Calculated properties

| Formula | Symmetry | experimental value | Functional | Cell volume per atom [Å^3/atom] |
|---|---|---|---|---|
| LuMg₃N₃O₃Y₂ | C2/m | - | HSE06 | 12 |
| Bi₄Se₃ | C2/m | Bi4Se3 (R-3m): volume 30.08 Å³/atom (diffraction) | HSE06 | 33 |